Calculated properties

At the r2SCAN level, TiSnSi2O8 in P3 shows an electron effective mass of 2.98 m_e.

According to PET-OMat-S (machine-learned potential), CoPd2Pt in P2/m has a bulk modulus of 170 GPa.

At the r2SCAN level, neodymium copper oxide (Nd2CuO4) in I4/mmm shows a magnetic moment of 0.82 μB/atom.

According to PBEsol, HfZrSi2O8 in I-4m2 (biaxially strained by -4.5% in the (001) plane, cell otherwise fixed) has a theoretical smallest direct gap of 5.772 eV.

According to PET-MAD-S 1.6+D3(BJ) (machine-learned potential), AgInSeS in I2_12_12_1 (-1% (010) biaxial strain) has a volume of 25.5 Å³/atom.

At the PBEsol level, InAlSb2 in R3m shows a density of 5.020 g/cm³ and a mean distance to the nearest neighbour of 2.706 Å.

According to LAK, strontium bromoiodide (SrIBr) in P4/nmm (external pressure of 0.5 GPa) has a theoretical smallest direct gap of 3.522 eV. Experiment gives SrIBr (Pnma) at ambient pressure an optical gap of 5.7 eV (78 K).

According to mBJ, CaHgC2O6 in R-3 has a theoretical band gap of 4.08 eV.

According to PBE, MnSbO3 in C2/c (ferromagnetic (100) sheets with alternating magnetization) has a largest spin moment on one atom of 3.073 μB and an energy relative to the ferromagnetic start of 45.30 meV per Mn atom.

According to GFN1-xTB (tight binding), Sn5Si7 in Cm (-1% (001) biaxial strain) has a volume of 25.6 Å³/atom.

According to vdW-DF-cx, InSnTe2 in P4/mmm has a volume of 31.4 Å³/atom.

According to MACE-MPA-0 (machine-learned potential), NaCrSe2 in R-3m (+3% (0001) biaxial strain) has an energy relative to the unstrained cell of 12.76 meV/atom and a mean in-plane stress, positive in tension of 3.076 GPa.

At the PBE level, KMnH3 in Pm-3m (ferromagnetic (001) sheets with alternating magnetization) (remark: doubtful: it includes the strain energy of another functional's geometry) shows an energy relative to the ferromagnetic start of -54.14 meV per Mn atom.

At the PET-OMat-S (machine-learned potential) level, TiTaRuCo in Pmmm shows a lowest optical phonon at the zone centre (negative if imaginary) of 118.1 cm⁻¹.

At the r2SCAN level, scheelite-type lead(II) tungstate in I4_1/a shows a density of 8.341 g/cm³, a mean distance to the nearest neighbour of 1.933 Å, a lattice constant a of 5.490 Å, a lattice constant c of 12.02 Å and a mean distance from the Pb site to its 8 nearest neighbours of 2.628 Å. Measurements on it find a density of 8.23 g/cm³ (scheelite, single crystal, X-ray density, X-ray diffraction) and a = 5.462, c = 12.048 Å (PbWO4-I, scheelite type).

At the PBE level, tetragonal barium dioxide in I4/mmm (biaxially strained by +2% in the (110) plane, cell otherwise fixed) shows a theoretical band gap of 2.34 eV.

At the r2SCAN level, Na2VF6 in C2/m shows a magnetic moment of 0.11 μB/atom.

According to PBEsol, TaNbO5 in Pmc2_1 (biaxially strained by +2.4% in the (010) plane, cell otherwise fixed) has an energy relative to the unstrained cell of 3.283 meV/atom and a mean in-plane stress, positive in tension of 1.632 GPa.

At the LDA level, FeNbSe4 in P-6m2 (+0.75% uniaxial strain along [11-20]) shows a density of states within about 0.2 eV of the Fermi level of 0.723 states/eV per atom, a spin polarisation near the Fermi level of -16.98 % and a largest spin moment on one atom of 1.492 μB.

At the PBE level, a freestanding sheet of HfTiSe4 (biaxially strained in plane by +1.5%) shows a mean distance to the nearest neighbour of 2.616 Å, a height between the outermost atoms of 3.119 Å, a shortest distance from Se to its first shell of neighbours of 2.603 Å and a longest distance from Se to its first shell of neighbours of 2.679 Å.

According to HSE06@PBE, β-quartz silicon dioxide (uniaxial strain ε = -3% along [1-100]) has a theoretical band gap of 7.42 eV. In experiments on unstrained SiO2 (amorphous, fused silica), the band gap is 9.0 eV (298 K).

According to PBE, iron platinum (FePt) in R-3m has a volume of 14.1 Å³/atom. Experimentally, FePt (P4/mmm) has a volume of 13.80 Å³/atom (diffraction).

According to LDA, InAl2As3 in I-4m2 has an elastic constant C33 of 101.0 GPa, an elastic constant C44 of 47.76 GPa, a Poisson's ratio (Hill average) of 0.279, a Vickers hardness (empirical estimate) of 5.555 GPa, a longitudinal speed of sound in a polycrystal of 5.150 km/s and a transverse speed of sound in a polycrystal of 2.853 km/s.

At the RPBE level, Li7SbO6 in R3 shows an electron effective mass of 0.67 m_e.

According to PBEsol, Zr3V2N5 in Immm has a density of states within about 0.2 eV of the Fermi level of 0.563 states/eV per atom, a spin polarisation near the Fermi level of 32.11 % and a largest spin moment on one atom of 1.111 μB.

According to HSE06@PBE, Sb2AsPO10 in C2 (uniaxial strain ε = -1.5% along [001]) has a theoretical band gap of 3.97 eV.

At the WC level, ZrGeSi2O8 in Imm2 (remark: doubtful: it includes the strain energy of another functional's geometry) shows a formation energy of -2.52 eV/atom.

According to PBEsol, Ge11C3 in Cm has a formation energy of 0.39 eV/atom.

According to PBEsol+SOC, rocksalt indium(III) arsenide (+1.6% (111) biaxial strain) has a density of states within about 0.2 eV of the Fermi level of 0.570 states/eV per atom and a mean Fermi velocity of 8.131 10⁵ m/s.

According to optB88-vdW, potassium manganese trifluoride (KMnF3) in P4/mmm (same cell size and shape as KFeF3) has a largest spin moment on one atom of 4.511 μB. In experiments on KMnF3 (Pnma), the ordered moment is 4.8 μB (for Mn, give or take 0.2, at 10 K, by neutron diffraction, on a powder).

At the PBE level, SrPbNd4O8 in Amm2 (+1.5% (010) biaxial strain) (remark: doubtful: the reference from which the result counts may be unsound) shows an energy relative to the unstrained cell of -14.53 meV/atom.

At the PBE level, InGaPAs in R3m (-0.75% (0001) biaxial strain) shows a theoretical smallest direct gap of 0.182 eV.